Calculated properties

We ran DFT-PBEsol on gold(I) sulfide (#224) (at 3 GPa) and found that its computed E_g^dir is 1.849 eV.
In experiments on InTe (P63/mmc), the band gap is 2.1 eV (film, 1 layer, scanning tunnelling spectroscopy). When indium monotelluride (#194) (-3.6% biaxial strain in the (0001) plane) is calculated with hybrid DFT (HSE06), the computed E_g^dir is 1.546 eV.